Computed values

Formula; Space group; Case; expt.; Method; Remark; Volume [Å³/atom]
BiS2 (bismuth disulfide); #12; -; -; r²SCAN+rVV10; -; 24
MnIr0.5Pt0.5; #123; random substitutional alloy; -; r²SCAN; -; 14
Nb12O29; C2/m; -; volume = 13.96 Å³/atom (diffraction); r²SCAN; -; 14
Hg0.733Ge0.267Te; F-43m; random alloy; -; r²SCAN+rVV10; The cell didn't keep the structure that is given, since its atoms moved up to 1.0 Å from their sites and it was strained by 5%, so its values are those of a distorted form; 33
hexagonal yttrium indate; #185; -; volume = 13.86 Å³/atom (diffraction); r²SCAN; -; 14
Ge (germanium); #96; -; volume = 20.45 Å³/atom (diffraction); r²SCAN; -; 21
InHf3N2; P63/mmc; -; -; r²SCAN; -; 15
PdSSe; Pbca; random alloy; -; r²SCAN+rVV10; -; 21